Calculated properties

* A15 trimolybdenum silicide (Pm-3n): HSE06+D3 volume 13.8 Å³/atom [expt.: volume = 14.58 Å³/atom (diffraction)]
* Cs5P5Se12 (P-4): hybrid DFT (HSE06) lattice constant a 14.302 Å, lattice constant c 7.702 Å [expt.: a = 13.968, c = 7.546 Å (292 K, diffraction)]
* sphalerite-type copper monofluoride: r2SCAN0 formation energy -1.19 eV/atom
* pyrite-type osmium diselenide: rVV10 lattice constant a 6.098 Å [expt.: a = 5.945 Å (pyrite type)]
* L21 Ni2TiGa: rev-vdW-DF2 lattice constant a 5.857 Å [expt.: a = 5.88 Å (diffraction)]
* YTe3 (Cmcm): MS2 lattice constant a 4.291 Å, lattice constant b 25.912 Å, lattice constant c 4.294 Å
* diaspore (aluminium oxide hydroxide): DFT (r2SCAN) cohesive energy 5.39 eV per atom
* monoclinic germanium monophosphide (C2/m), geometry from r2SCAN plus rVV10 nonlocal correlation: G0W0@HSE06 calculated least direct gap 1.52 eV [expt.: band gap = 0.9 eV]
* ZnAl2O4 spinel (Fd-3m): vdW-DF2 formation energy -2.93 eV/atom [expt.: formation enthalpy = -2071 kJ/mol, or -3.0668 eV/atom (298 K)]
* CrVO4-type indium orthovanadate: BLYP isotropic shear modulus 39.6 GPa, isotropic Young's modulus 101 GPa, isotropic Poisson's ratio 0.276, elastic constant C11 181 GPa, elastic constant C12 59.2 GPa, elastic constant C13 59.7 GPa
* Yb2Ni12P7 (P-6): r2SCANh formation energy -0.77 eV/atom
* SrAuSi3 (I4mm): vdW-DF3-opt2 longitudinal speed of sound 4.74 km/s, transverse speed of sound 2.56 km/s, Debye temperature 315 K [expt.: Debye temperature = 410 K (polycrystal, calorimetric, low-temperature specific heat)]
* rhodochrosite (MnCO3) (R-3c): optB88-vdW bulk modulus 106 GPa [expt.: bulk modulus = 114 GPa (rhodochrosite, 300 K)]
* Ba3Gd2P4S16 (Pbcn), on the r2SCAN structure: B3LYP calculated band gap 3.79 eV
* BaV2O6·H2O (P2_12_12_1): AM05 calculated least direct gap 3.20 eV
* cubic caesium lead chloride (Pm-3m): DFT (PBEsol) lattice constant a 5.620 Å [expt.: a = 5.605 Å (cubic)]
* C40 niobium disilicide (P6_222): DFT (LDA) magnetic moment 0.00 μB/atom
* YVO4 (I41/amd): r2SCAN+rVV10 (remark: the highest polar mode's) TO phonon at Γ 828 cm⁻¹
* PbFeO(BO3) (Pnma): PBE+U lattice constant a 7.292 Å, lattice constant b 6.090 Å, lattice constant c 8.378 Å [expt.: a = 6.984, b = 5.974, c = 8.345 Å (diffraction, on the paper's own axes)]
* terbium iron garnet (TbIG): PBE+D3 (remark: 4f moments left out) spin moment of Fe 3.52 μB
* EuZn2P2 (P-3m1): B3LYP calculated band gap 1.23 eV
* CaFe4Sb12 (Im-3): optB86b-vdW volume 22.5 Å³/atom
* L12 ScAl3 (Pm-3m): vdW-DF2 isotropic shear modulus 61.0 GPa, isotropic Young's modulus 145 GPa, isotropic Poisson's ratio 0.188, elastic constant C11 164 GPa, elastic constant C12 34.1 GPa, elastic constant C13 34.1 GPa [expt.: shear modulus = 68 GPa (L1_2, 298 K), Young's modulus = 166 GPa (L1_2, 298 K), Poisson's ratio = 0.201]
* cotunnite (plumbous chloride): HSEsol lattice constant a 7.571 Å, lattice constant b 4.493 Å, lattice constant c 9.091 Å [expt.: a = 7.605 Å (compiled crystal data, on the paper's own axes)]
* cubic trivanadium silicide: DFT (PBEsol) formation energy -0.51 eV/atom [expt.: formation enthalpy = -36 kcal/mol (298 K)]
* USi2 (I41/amd): optB86b-vdW lattice constant a 3.890 Å, lattice constant c 14.172 Å [expt.: a = 3.922, c = 14.154 Å (diffraction)]
* aragonite-type lead(II) carbonate: DFT (PBEsol) calculated least direct gap 3.34 eV [expt.: band gap = 4.4 eV]
* zinc blende beryllium selenide (F-43m): r2SCAN0 calculated least direct gap 6.56 eV [expt.: smallest direct gap = 5.5 eV (zincblende, direct gap at zone centre)]
* orthorhombic perovskite samarium scandium oxide: RPBE (remark: 4f levels left out) calculated least direct gap 4.41 eV [expt.: SmScO3 (Pnma): band gap = 5.55 eV (film, ellipsometry)]
* ytterbium hexaboride (Pm-3m): BLYP longitudinal speed of sound 6.83 km/s, transverse speed of sound 3.88 km/s, Debye temperature 546 K [expt.: Debye temperature = 265 K]
* natalyite (NaVSi2O6): AM05 spin moment of V 1.47 μB
* γ-tungstia: DFT (LDA) formation energy -2.46 eV/atom [expt.: formation enthalpy = -842.7 kJ/mol (monoclinic, 298 K)]